Computed values

LDA predicts that SnZnSe2 (P4/mmm) has a lowest optical phonon at the zone centre (negative if imaginary) of -126.5 cm⁻¹.
PBE predicts that SrLi4CTe (R3m) (at 3 GPa) has a lowest optical phonon at the zone centre (negative if imaginary) of 72.63 cm⁻¹.
rev-vdW-DF2 predicts that hexagonal BN (-0.5% (0001) biaxial strain) has a lowest optical phonon at the zone centre (negative if imaginary) of 34.34 cm⁻¹.
PBE predicts that ordered Ta0.5Nb0.5N (P-6m2) has a lowest optical phonon at the zone centre (negative if imaginary) of 176.3 cm⁻¹.
Measurements on unstrained SrLaGaO4 (tetragonal K2NiF4 type, I4/mmm) find an electronic permittivity of 4.05 (single crystal, along c, 10 K, far-infrared reflectance). PBEsol gives SrLaGaO4 (I4mm) (-0.5% biaxial strain in the (100) plane) a lowest optical phonon at the zone centre (negative if imaginary) of 93.15 cm⁻¹ and a mean electronic relative permittivity of 4.488.
Measurements on La2O3 (P-3m1) find an electronic permittivity of 4 (from refractive index squared). PBE gives hexagonal La2O3 a lowest optical phonon at the zone centre (negative if imaginary) of 97.69 cm⁻¹ and a mean electronic relative permittivity of 4.752.
r²SCAN predicts that ordered SnSe0.5Te0.5 (R-3m) has a lowest optical phonon at the zone centre (negative if imaginary) of -49.53 cm⁻¹.
LDA gives Co (Fd-3m) a lowest optical phonon at the zone centre (negative if imaginary) of 67.81 cm⁻¹.
PBEsol gives HfAuAl (F-43m) a lowest optical phonon at the zone centre (negative if imaginary) of 163.6 cm⁻¹.
Experimentally, CeO2 (Fm-3m) has an electronic permittivity of 5.31 (single crystal, transmissivity and reflectivity) and a refractive index of 2.4. PBE gives fluorite CeO2 a lowest optical phonon at the zone centre (negative if imaginary) of 256.4 cm⁻¹, a mean electronic relative permittivity of 7.957, a long-wavelength refractive index (mean over directions) of 2.821 and a birefringence (extraordinary less ordinary index) of 0.000.
LDA gives a sheet of SnCdSSe (+1.6% biaxial strain in its plane) a lowest optical phonon at the zone centre (negative if imaginary) of 62.51 cm⁻¹.
MACE-MPA-0 (machine-learned potential) gives Sc6InN7 (R-3m) a lowest optical phonon at the zone centre (negative if imaginary) of 76.80 cm⁻¹.